Calculated properties

With DFT-PBE, we obtain for ordered Mg0.5Zn0.5O (space group P3m1, No. 156) ([11-20] axis strained uniaxially by -0.8%) a lowest optical phonon at the zone centre (negative if imaginary) of 129.0 cm⁻¹ and a mean electronic relative permittivity of 3.762.

Calculations on a 2D sheet of InB2N3 (+1.5% in-plane uniaxial strain perpendicular to the shortest lattice vector) with hybrid DFT (HSE06) yield a theoretical band gap of 4.34 eV.

With DFT-PBEsol, we obtain for MnZrO3 (space group R-3) (on the lattice of MnTiO3) a mean distance to the nearest neighbour of 1.975 Å and a mean distance from the Zr site to its 6 nearest neighbours of 2.054 Å.

Calculations on CuAsF4 (space group Cmmm, No. 65) (at 6 GPa) with CHGNet 0.3.0 (machine-learned potential) (remark: doubtful: it relaxed to a cell whose proportions differ from the given one's by over 8%) yield a volume of 12.8 Å³/atom.

Calculations on Li8Te3O (space group Pm-3m) with HSE06@PBE yield a theoretical band gap of 2.23 eV.

With HSE06@PBE, we obtain for a 2D sheet of ordered InCl0.5Br0.5 (under an in-plane biaxial strain of +3%) (remark: doubtful) an ionization energy of 5.56 eV.

Calculations on LaCrGe3 (space group P63/mmc) (no spin) with DFT-PBE yield a lattice constant a of 6.230 Å, a lattice constant c of 5.639 Å, a density of 7.162 g/cm³ and a mean distance to the nearest neighbour of 2.624 Å. Measurements on LaCrGe3 (P63/mmc) find a = 6.2, c = 5.766 Å (295 K, diffraction).

Calculations on KBr (potassium bromide) (space group Fm-3m, No. 225) (keeping the KI lattice) with GW (G0W0 from PBE) yield a theoretical band gap of 6.78 eV. In the lab, unstrained KBr (NaCl structure, Fm-3m) shows a band gap of 7.5 eV (approximate value).